Computed values

We ran DFT (PBEsol) on In4AlP3Sb2 [Cm] (remark: without LO-TO splitting) and found that its highest Γ-point phonon frequency is 396 cm-1.
Experimentally, unstrained ZnS (F-43m) has a volume of 19.84 Å³/atom (diffraction). We ran PBE+D3(BJ) on cubic ZnS (uniaxial strain ε = -1% along [110]) and found that its volume is 19.4 Å3/atom.
When ordered Ba0.5Ca0.5SnO3 [Fm-3m] is calculated with HSE06@PBE, the theoretical lowest direct bandgap is 2.492 eV.
When L10 GaMn is calculated with DFT (PBE) (remark: not the ground state), the magnetic moment per atom is 0.00 μB/atom.
We ran DFT (PBEsol) on MoWO5 [Amm2] and found that its ρ_calc is 6.511 g/cm3, its average nearest-neighbor distance is 1.898 Å, its cell parameter a is 3.784 Å, its lattice parameter b is 3.742 Å, its c-axis lattice parameter is 12.96 Å and its average distance from the Mo site to its 5 nearest neighbors is 1.924 Å.
In the lab, PtBi2 (Pa-3) shows a volume of 25.09 Å³/atom (diffraction). We ran DFT (PBEsol) on PtBi2 [P31m] and found that its volume is 25.5 Å3/atom.
When RuPd2Co3Si3 [Amm2] (applied [001]–[100] shear of +0.75%) is calculated with DFT (PBEsol), the theoretical bandgap energy is 0.00 eV.
When BaCuSnO4 [I4mm] is calculated with DFT (PBEsol) (remark: doubtful), the near-Fermi-level density of states (DOS, window half-width ≈ 0.2 eV) is 0.144 states/eV per atom.
As measured, unstrained PbSnO3 (Fd-3m) has a volume of 15.39 Å³/atom (diffraction). When PbSnO3 [I4/m] ((001) plane strained biaxially by -1%) is calculated with DFT (PBEsol), the volume is 16.8 Å3/atom.
We ran HSE06@PBE on Ba2LaNbO6 [C2/m] and found that its theoretical bandgap energy is 4.97 eV.
When La3VIn4 [Cmcm] is calculated with DFT (PBE), the magnetic moment per atom is 0.48 μB/atom.
Experiment gives NaHF2 (R-3m) a volume of 11.98 Å³/atom (diffraction). When NaHF2 [R-3m] is calculated with r2SCAN+D4, the volume is 11.4 Å3/atom.